When Co2In (space group #194) is calculated with PBEsol, the calculated band-gap energy is 0.00 eV.

We ran LDA on ZrO2 (space group #29) and found that its calculated band-gap energy is 3.72 eV. Experimentally, ZrO2 (phase not stated) has a band gap of 5.8 eV.

We ran HSE06 on ZrTaNb6 (space group #38) (applied [001]–[010] shear of +2.4%) and found that its calculated band-gap energy is 0.00 eV.

When Ta4Mo3 (space group #139) (uniaxially strained by +2% along [100]) is calculated with revTPSS, the calculated band-gap energy is 0.00 eV.

When BaP2O4H4 (space group #68) (uniaxially strained by +0.5% along [001]) is calculated with HSE06+D3(BJ), the calculated band-gap energy is 6.52 eV.

When MoAu5 (space group #10) (under biaxial strain of +1.6% in the (001) plane, other dimensions fixed) is calculated with HISS, the calculated band-gap energy is 0.00 eV.

We ran HSEsol+SOC on La8Sb3As2S3 (space group C2/m) (-1% uniaxial strain along [001]) and found that its calculated band-gap energy is 0.00 eV.

We ran PBEsol+DMFT on Mg4Mn3S6Se (space group R3m) (on the lattice of Mg4Hg3S6Se) and found that its calculated band-gap energy is 2.65 eV.

When CrPd2Ag (space group P4/mmm) (at 16 GPa) is calculated with HSEsol, the calculated band-gap energy is 0.00 eV.

When ordered ZnS0.8Te0.2 (space group #82) is calculated with HSE06, the calculated band-gap energy is 2.87 eV.

We ran HSE06 on Mo2TiTe6 (space group #12) and found that its calculated band-gap energy is 0.00 eV.

We ran r²SCAN on Cd3SSe2 (space group #156) ([0001] axis strained by +3.6%, remaining dimensions unchanged) and found that its calculated band-gap energy is 0.95 eV.

We ran HSE06@PBE on ordered SnS1.5Se0.5 (space group #8) and found that its calculated band-gap energy is 1.78 eV.

We ran HSE06+D3(BJ) on C6H10N2O4 (space group #72) (at 1.5 gigapascals) and found that its calculated band-gap energy is 2.35 eV.

We ran SCAN on Mn4NbGa3 (space group #139) and found that its calculated band-gap energy is 0.00 eV.

We ran LDA on In4AlP5 (space group I-4m2) and found that its calculated band-gap energy is 0.94 eV. Experiment gives Al0.2In0.8P (P63mc) a band gap of 1.8 eV (nanostructure, 300 K, broad cathodoluminescence peak assigned to the shell).